Calculated properties

CuAl2O4 (P-1) was studied in r2SCAN meta-GGA, where its max. atomic moment equals 0.66 μ_B, its net magnetization equals 0.00 T and its energetic preference for ferromagnetism over the lowest-lying alternative ordering equals -14 meV per magnetic atom. Within r2SCAN+rVV10, Li7Ba2Au (I4/mmm) is found to have a max. atomic moment of 0.09 μ_B, a net magnetization of 0.00 T, a magnitude of the spin polarization at the Fermi level of 0.0 % and an energetic preference for ferromagnetism over the lowest-lying alternative ordering of 41 meV per magnetic atom. In the lab, YNiO3 (monoclinic distorted perovskite, insulating state, P21/c) shows an ordered moment of 1.4 μB (powder, for Ni). Within r2SCAN+U, YNiO3 (R-3) is found to have a max. atomic moment of 1.47 μ_B, a net magnetization of 0.22 T and an energetic preference for ferromagnetism over the lowest-lying alternative ordering of 27 meV per magnetic atom. Within r2SCAN+rVV10, NaMn2AuP2 (I4mm) is found to have a max. atomic moment of 3.61 μ_B, a net magnetization of 0.00 T and an energetic preference for ferromagnetism over the lowest-lying alternative ordering of -468 meV per magnetic atom.